Computed values

Ga8Te2Se3S3 (space group Cm, No. 8) by PET-OMat-S+D3(BJ) (machine-learned potential) => shear modulus (Hill average) 15.87 GPa, Young's modulus (Hill average) 40.30 GPa, Poisson's ratio (Hill average) 0.270
TaNbP2 (space group Imm2) by PBE (remark: doubtful) => shear modulus (Hill average) 109.8 GPa, Young's modulus (Hill average) 277.9 GPa, Poisson's ratio (Hill average) 0.265, longitudinal speed of sound in a polycrystal 6.270 km/s, transverse speed of sound in a polycrystal 3.545 km/s, elastic Debye temperature 466.3 K
α-AlF3 (space group R-3c), on the lattice of GaF3 by PBEsol => shear modulus (Hill average) 59.72 GPa, Young's modulus (Hill average) 93.37 GPa, elastic constant C11 84.14 GPa, elastic constant C12 -54.45 GPa, elastic constant C13 10.57 GPa
GeSnSSe (space group R3m, No. 160) by PBEsol => shear modulus (Hill average) 30.18 GPa, Young's modulus (Hill average) 75.10 GPa, elastic constant C11 103.9 GPa, elastic constant C12 25.44 GPa, elastic constant C13 33.93 GPa, elastic constant C33 58.23 GPa
wurtzite GaN (space group P63mc) by LDA => shear modulus (Hill average) 109.8 GPa, Young's modulus (Hill average) 278.2 GPa, elastic constant C11 356.2 GPa, elastic constant C12 135.7 GPa, elastic constant C13 100.4 GPa [experimental value: shear modulus 123 GPa (isotropic average of measured elastic constants), Young's modulus 294 GPa, C11 390 GPa (298 K), C12 145 GPa (wurtzite), C13 106 GPa (wurtzite)]
Sc5In2N7 (space group Immm) by PET-OMAD-S (machine-learned potential) => shear modulus (Hill average) 124.3 GPa, Young's modulus (Hill average) 306.9 GPa, Poisson's ratio (Hill average) 0.235, longitudinal speed of sound in a polycrystal 7.949 km/s, transverse speed of sound in a polycrystal 4.680 km/s, elastic Debye temperature 683.1 K
wurtzite CdSe (space group P63mc) by PBE+D3(BJ) => shear modulus (Hill average) 11.84 GPa, Young's modulus (Hill average) 32.98 GPa, elastic constant C11 67.93 GPa, elastic constant C12 46.47 GPa, elastic constant C13 38.83 GPa [experimental value: shear modulus 15 GPa (polycrystal, 298 K), Young's modulus 50 GPa, C11 74.6 GPa, C12 45.16 GPa (hexagonal, single crystal, 298 K), C13 39.26 GPa (single crystal, 300 K)]
Cd6S5Se (space group P-3m1, No. 164) by MACE-MPA-0 (machine-learned potential) => shear modulus (Hill average) 29.59 GPa, Young's modulus (Hill average) 77.59 GPa, elastic constant C11 106.7 GPa, elastic constant C12 48.44 GPa, elastic constant C13 49.51 GPa, elastic constant C33 107.2 GPa
Ru2FeSn (space group Fm-3m) by PET-OMat-S (machine-learned potential) => shear modulus (Hill average) 83.86 GPa, Young's modulus (Hill average) 220.6 GPa, elastic constant C11 282.6 GPa, elastic constant C12 157.3 GPa, elastic constant C44 102.0 GPa, Poisson's ratio (Hill average) 0.315
GaAl2NAs2 (space group P3m1, No. 156) by PET-OMAD-S (machine-learned potential) => shear modulus (Hill average) 32.92 GPa, Young's modulus (Hill average) 87.62 GPa, elastic constant C11 122.7 GPa, elastic constant C12 70.53 GPa, elastic constant C13 53.30 GPa, elastic constant C33 182.2 GPa
MgCdZn2Se4 (space group Pm, No. 6) by PET-MAD-S 1.6+D3(BJ) (machine-learned potential) => shear modulus (Hill average) 20.71 GPa, Young's modulus (Hill average) 55.21 GPa
Sn (space group I4/mmm) by PW91 (remark: doubtful) => shear modulus (Hill average) 15.93 GPa, Young's modulus (Hill average) 41.28 GPa, elastic constant C11 51.93 GPa, elastic constant C12 24.74 GPa, elastic constant C13 21.14 GPa, elastic constant C33 66.32 GPa [experimental value: Sn (I41/amd): shear modulus 18 GPa, Young's modulus 44.3 GPa (298 K, commercially pure)]
In2GaN3 (space group Cm, No. 8) by PBE => shear modulus (Hill average) 65.01 GPa, Young's modulus (Hill average) 167.9 GPa, Poisson's ratio (Hill average) 0.291, Vickers hardness (empirical estimate) 9.817 GPa, longitudinal speed of sound in a polycrystal 5.826 km/s, transverse speed of sound in a polycrystal 3.162 km/s
PdCuSn8 (space group C222, No. 21) by PET-MAD-S 1.6 (machine-learned potential) => shear modulus (Hill average) 14.77 GPa, Young's modulus (Hill average) 40.63 GPa
Ag3NbS4 (space group P-43m) by r2SCAN => shear modulus (Hill average) 11.75 GPa, Young's modulus (Hill average) 30.47 GPa, elastic constant C11 55.76 GPa, elastic constant C12 9.56 GPa, elastic constant C44 7.20 GPa
In6AlAs5Sb2 (space group Cm, No. 8) by PET-OMat-S (machine-learned potential) => shear modulus (Hill average) 24.29 GPa, Young's modulus (Hill average) 61.97 GPa, Poisson's ratio (Hill average) 0.275, Vickers hardness (empirical estimate) 3.669 GPa, longitudinal speed of sound in a polycrystal 3.887 km/s, transverse speed of sound in a polycrystal 2.164 km/s
ReMoO6 (space group P2/m) by PET-OMat-S (machine-learned potential) => shear modulus (Hill average) 100.0 GPa, Young's modulus (Hill average) 245.4 GPa, energy relative to the Cmmm order -3.171 meV/atom
In6P5As (space group Pmm2, No. 25) by GFN1-xTB (tight binding) => shear modulus (Hill average) 21.89 GPa, Young's modulus (Hill average) 59.05 GPa
GeSi3 (space group R-3m) by LDA => shear modulus (Hill average) 60.28 GPa, Young's modulus (Hill average) 148.2 GPa, elastic constant C11 179.4 GPa, elastic constant C12 52.10 GPa, elastic constant C13 42.88 GPa
indium monoselenide (space group Fm-3m, No. 225), on the lattice of InTe by MACE-MPA-0 (machine-learned potential) => shear modulus (Hill average) 5.94 GPa, Young's modulus (Hill average) 16.52 GPa, elastic constant C11 26.67 GPa, elastic constant C12 24.15 GPa, elastic constant C44 14.34 GPa
Ga4Te2SeS (space group P3m1, No. 156) by MACE-MPA-0+D3(BJ) (machine-learned potential) => shear modulus (Hill average) 17.43 GPa, Young's modulus (Hill average) 44.53 GPa, elastic constant C11 74.25 GPa, elastic constant C12 24.28 GPa, elastic constant C13 15.77 GPa, elastic constant C33 48.80 GPa
VCr7N8 (space group P3m1, No. 156) by SevenNet-0 (machine-learned potential) (remark: doubtful) => shear modulus (Hill average) 125.9 GPa, Young's modulus (Hill average) 326.7 GPa, elastic constant C11 371.2 GPa, elastic constant C12 193.5 GPa, elastic constant C13 171.8 GPa, elastic constant C33 658.0 GPa
RuNiAl2 (space group P4/mmm, No. 123) by PET-OMat-S (machine-learned potential) => shear modulus (Hill average) 96.65 GPa, Young's modulus (Hill average) 243.8 GPa, elastic constant C11 265.6 GPa, elastic constant C12 124.4 GPa, elastic constant C13 114.4 GPa, elastic constant C33 296.8 GPa
MgCd2SeTe2 (space group Cm, No. 8) by MACE-MPA-0+D3(BJ) (machine-learned potential) => shear modulus (Hill average) 12.37 GPa, Young's modulus (Hill average) 33.77 GPa, Poisson's ratio (Hill average) 0.364, longitudinal speed of sound in a polycrystal 3.396 km/s, transverse speed of sound in a polycrystal 1.568 km/s, elastic Debye temperature 165.5 K